Simulation summary

When SrH2 (P63/mmc) is measured, the bulk modulus is 42.4 GPa (extrapolated to zero pressure from above about 7 GPa, at room temperature, by x-ray diffraction under compression, on a powder). Ni2In-type SrH2 was studied in r²SCAN, where its gap slope with pressure equals 25.4 meV/GPa, its calculated gap slope with log volume equals -0.97 eV, its calculated least direct gap slope with log volume equals 1.13 eV and its hydrostatic bulk modulus equals 38.3 GPa.